YSb₃Te₆ in R3̄m, no spin by r²SCAN+rVV10 -> theoretical least direct gap 0.41 eV
Rh₂Se₉Cl₆ in I4₁/a by r²SCAN+rVV10 -> bulk modulus 18 GPa
Cs₂LiScCl₆ in Fm3̄m by r²SCAN+rVV10 -> net magnetic moment 0.00 μB per atom
Na₂HgSiTe₄ in I4̄2m by HSE -> theoretical band gap 0.85 eV
ZnBe3Te4 in P-43m, neutral Zn vacancy, Zn-rich by r²SCAN+rVV10 -> formation energy 2.58 eV
KMgBi in P4/nmm by HSE -> theoretical band gap 1.05 eV [experiment: band gap 0.02 eV (single crystal, 5.2 K, scanning tunnelling spectroscopy)]
Nb5W4 in I4/mmm, (109) surface by r²SCAN -> work function 4.65 eV
K₃Tl₃Bi₂ in Cmcm, (010)-oriented surface by RPBE (remark: relaxed again to a c axis 7% longer than its try's) -> adsorption energy of H by RPBE 0.34 eV
Nb6FeRh in Pm-3, neutral Fe vacancy, Fe-rich by r²SCAN+rVV10 -> formation energy 3.26 eV
lithium magnesium germanate (Li₂MgGeO₄) in Pc by r²SCAN -> shear modulus 46 GPa, Young's modulus 117 GPa
CsCl-type TmCd in Pm3̄m, pH: 7 by a Pourbaix diagram (r²SCAN, with tabulated energies of ions and oxides) -> driving force to decompose in water at pH 7 and 1.23 V 5.89 eV per atom, share of its atoms other than O and H that dissolve or leave as gas at pH 7 and 1.23 V 100 %, volume of the solids with oxygen that it turns into at pH 7 and 1.23 V, over its own 0.0
tantalum mononitride (TaN) in P6₃/mmc by r²SCAN -> volume 10.7 Å³ per atom [experiment: TaN (P6/mmm): volume 11.28 Å³/atom (diffraction)]
MgHf₃N in Pm3̄m by r²SCAN -> volume 17.7 Å³ per atom
Zr₈Ge₇OsO₃₂ in C2 by r²SCAN -> largest atomic moment 0.87 μB, magnetisation 0.00 T, lead of parallel spins over the best other order -4 meV per magnetic atom
CuIn3As2Se2 in P-4m2 by r²SCAN -> bulk modulus 59 GPa
MgTiN2 in R-3m, neutral N vacancy, N-rich by r²SCAN -> formation energy 2.71 eV
Sc7Hf16VN16 in Fmmm by r²SCAN -> formation energy -1.55 eV per atom
NaLi₂MnO₄ in Pmn2₁ by r²SCAN+U -> density 2.86 g/cm³, energy above competing phases 46 meV/atom
TiBi₂ in I4/mcm, (101)-oriented surface by r²SCAN -> surface energy 0.71 J/m²
HfNF in P2₁/c, no spin by r²SCAN -> formation energy -2.85 eV per atom
ordered Cd₀.₈₇₅Zn₀.₁₂₅Te in F4̄3m, Coᵢ by r²SCAN+rVV10, against HSE06's band edges -> defect's donor level, below the conduction-band bottom 0.00 eV, defect's deepest level, from the nearer band edge 0.39 eV
2H-BaMnO3 in P63/mmc by HSE -> theoretical least direct gap 3.97 eV, density 5.86 g/cm³, energy above competing phases -24 meV/atom [experiment: BaMnO3 (β, hexagonal, P63/mmc): density 6.11 g/cm³ (X-ray density)]
zinc gallium oxide (ZnGa₂O₄) in R3̄, (101̄0)-oriented surface by r²SCAN -> surface energy 1.04 J/m²
Be₂PN₃ in Cmc2₁ by r²SCAN -> bulk modulus 231 GPa
Zn₈PdSc₁₅O₃₂ in C2/m by r²SCAN (remark: the magnetic order is undecided) -> largest atomic moment 0.54 μB, magnetisation 0.02 T, lead of parallel spins over the best other order 0.0 meV per magnetic atom
HoNi4In6 in I-42m by r²SCAN (remark: 4f moments left out) -> net magnetic moment 0.00 μB per atom
Ce₂CuGe₃ in P6̄m2 by r²SCAN+rVV10 -> formation energy -0.68 eV per atom
monoclinic sodium nickelate by r²SCAN+U+rVV10 -> volume 9.7 Å³ per atom [experiment: volume 9.98 Å³/atom (diffraction)]
Sr₁₆RuSi₇O₃₂ in P1 by r²SCAN0 -> theoretical band gap 4.04 eV
K₂PbCr₂O₈ in R3̄m, (0001)-oriented surface by r²SCAN+rVV10 -> semilocal electron affinity 2.33 eV, semilocal ionisation energy 4.98 eV
Ti₂AuBe₂ in P4/mbm by GGA-PBEsol -> formation energy -0.38 eV per atom
Ti₂CN in R3̄m, (101̄4)-oriented surface by r²SCAN -> work function 3.41 eV